formula & symmetry & system & experiment & functional & remark & result \\
\hline
cubic Rb$_{2}$SnBr$_{6}$ & Fm$\bar{3}$m, #225 & on the lattice of Rb2SnI6 & - & PBE+D3 & - & theoretical direct gap E$_{g}$,dir 1.425 eV \\
monoclinic ZrWO$_{5}$ & Pm, #6 & +2% biaxial strain in the (001) plane, other dimensions held & - & r2SCAN & doubtful & E$_{strain}$ 11.54 meV per atom \\
trigonal IrTe$_{2}$ & - & +0.75% biaxial strain in the (11-20) plane & - & r2SCAN & - & mean density of states in a window of roughly ±0.2 eV centred on E$_{F}$ 0.551 states/eV per atom; avg. Fermi velocity v$_{F}$ 5.835 10⁵ m/s \\
tetragonal Li$_{6}$O$_{2}$ClBr & P4/mmm, #123 & +1% biaxial strain in the (001) plane & - & r2SCAN & doubtful & directionally averaged hole effective mass (harmonic mean) 1.206 m₀ \\
trigonal WMoSSe$_{3}$ & P3m1, #156 & +3% shear strain between [1-100] and [11-20] & - & GFN1-xTB (tight binding) & doubtful & CBM effective mass 0.90 m₀ \\
rhombohedral In$_{3}$GaAs$_{2}$Bi$_{2}$ & R3m, #160 & - & - & PBE & - & formation energy from the elements -0.08 eV/atom \\
rhombohedral SnSi$_{4}$C$_{5}$ & R3m, #160 & - & - & PBE & - & formation energy from the elements 0.05 eV/atom \\
CaCdCl$_{4}$ & - & 2D sheet & - & PBE+D3(BJ) & - & electron affinity 3.91 eV \\
C14 Laves phase TiFe$_{2}$ & P6$_{3}$/mmc, #194 & -0.8% biaxial strain in the (0001) plane & - & EAM (force field) & - & E$_{strain}$ 1.775 meV per atom; mean in-plane stress σ$_{∥}$ (positive = tensile) -2.716 GPa \\
monoclinic Si$_{4}$GeSn$_{3}$ & P2, #3 & -1% biaxial strain in the (001) plane & - & MACE-MPA-0 (machine-learned potential) & - & volume 25.7 Å³/atom \\
tetragonal SnSe$_{2}$ & I$\bar{4}$2d, #122 & - & SnSe2 (trigonal, P-3m1): density 6.01 g/cm³ & PBEsol & - & D$_{calc}$ 5.082 g cm⁻³; mean distance to the closest neighbouring atom 2.553 Å; a-axis lattice constant 5.786 Å; unit-cell edge length c 10.80 Å; average nearest-neighbor distance at the 2-coordinate Se site 2.553 Å \\
NaSr2SiI & P4mm & - & - & r2SCAN & - & lowest zone-center optical phonon frequency (negative if imaginary) 44.64 cm^-1 \\
GaGe$_{2}$SbS$_{5}$ & - & 2D sheet & - & HSE06@PBE & doubtful & valence band maximum below the vacuum level 5.15 eV \\
trigonal ScBAs$_{2}$ & P3m1, #156 & - & - & MACE-MPA-0 (machine-learned potential) & doubtful: it relaxed to a cell whose proportions differ from the given one's by over 8%; without LO-TO splitting & ω$_{max}$(Γ) 439 cm^-1 \\
CsRbTeI6 & F-43m & +4.5% uniaxial strain along [001] & - & PBEsol & doubtful & directionally averaged hole effective mass (harmonic mean) 0.695 m₀ \\
BaPbSn2O6 & P4/mmm & +1.6% biaxial strain in the (001) plane, other dimensions held & - & PBE & - & mean distance to the closest neighbouring atom 2.264 Å; minimum distance from Sn to its nearest neighbors 2.053 Å; longest Sn–neighbour distance in the first coordination sphere 2.113 Å \\
monoclinic ScB$_{2}$N$_{3}$ & C2/m, #12 & - & - & PET-OMAD-S (machine-learned potential) & doubtful: it includes the strain energy of another functional's geometry & formation energy from the elements -1.24 eV/atom \\
tetragonal Cs$_{2}$AuF$_{4}$ & I4/mmm, #139 & - & - & SevenNet-l3i5 (machine-learned potential) & - & formation energy from the elements -2.01 eV/atom \\
orthorhombic MnCrF$_{4}$ & Cmmm, #65 & - & - & PBEsol & - & D$_{calc}$ 4.050 g cm⁻³; mean distance to the closest neighbouring atom 2.024 Å; a-axis lattice constant 6.644 Å; unit-cell parameter b 6.721 Å; unit-cell edge length c 3.359 Å; average nearest-neighbor distance at the 6-coordinate Cr site 2.071 Å \\
TiNb2TaC4 & P2/m & +3.6% uniaxial strain along [010] & - & r2SCAN+rVV10 & - & mean density of states in a window of roughly ±0.2 eV centred on E$_{F}$ 0.338 states/eV per atom; E$_{strain}$ 21.09 meV per atom; longitudinal stress in uniaxial tension (+) or compression (−) 16.53 GPa \\
K4AgAuSbAs & Cm & - & - & B3PW91 & - & theoretical direct gap E$_{g}$,dir 2.139 eV \\
monoclinic Ba$_{3}$VAlO$_{6}$ & C2/c, #15 & - & - & PBE+U & - & a-axis lattice constant 8.745 Å; unit-cell parameter b 10.30 Å; unit-cell edge length c 7.766 Å; angle β between the conventional lattice vectors a and c 94.90 ° \\
tetragonal SrAu$_{2}$O$_{4}$ & I4$_{1}$/a, #88 & - & - & PBE & - & CBM effective mass 2.31 m₀ \\
C14 ZrOs$_{2}$ & - & -2.4% biaxial strain in the (0001) plane & unstrained ZrOs2 (P63/mmc): volume 16.57 Å³/atom (diffraction) & r2SCAN & - & volume 16.3 Å³/atom \\
TaWS4 & - & sheet, +2.25% uniaxial strain in its plane, at right angles to a shortest lattice vector & - & PBEsol & - & mean density of states in a window of roughly ±0.2 eV centred on E$_{F}$ 0.401 states/eV per atom; E$_{strain}$ 5.570 meV per atom; uniaxial stress (tension positive) 2.764 N/m \\
tetragonal SnSiGe$_{2}$ & I$\bar{4}$2d, #122 & +1% uniaxial strain along [001] & - & GFN1-xTB (tight binding) & without LO-TO splitting & ω$_{max}$(Γ) 354 cm^-1 \\
orthorhombic Sc$_{2}$YAl$_{3}$O$_{9}$ & Cmmm, #65 & at 6 GPa & - & PBE & - & longest Al–neighbour distance in the first coordination sphere 1.845 Å; dilatation ΔV/V -3.076 % \\
HCoSe2 & #63 & - & - & PET-OMat-S (machine-learned potential) & - & compression modulus 77 GPa \\
tetragonal YSc$_{2}$AlN$_{4}$ & P4/mmm, #123 & - & - & PBE & - & lowest zone-center optical phonon frequency (negative if imaginary) -212.8 cm^-1 \\
trigonal Mg$_{3}$SeTe$_{2}$ & P3m1, #156 & - & - & PBE & - & D$_{calc}$ 3.542 g cm⁻³; mean distance to the closest neighbouring atom 2.702 Å; a-axis lattice constant 4.477 Å; unit-cell edge length c 10.99 Å; average nearest-neighbor distance at the 4-coordinate Mg site 2.746 Å \\
orthorhombic K$_{2}$SeOF$_{4}$ & Cmcm, #63 & - & - & r2SCAN & - & volume 16.1 Å³/atom \\
NaI & Fm-3m & -1% biaxial strain in the (111) plane & - & PBEsol & - & directionally averaged hole effective mass (harmonic mean) 0.723 m₀; E$_{strain}$ 0.575 meV per atom; mean in-plane stress σ$_{∥}$ (positive = tensile) -0.278 GPa \\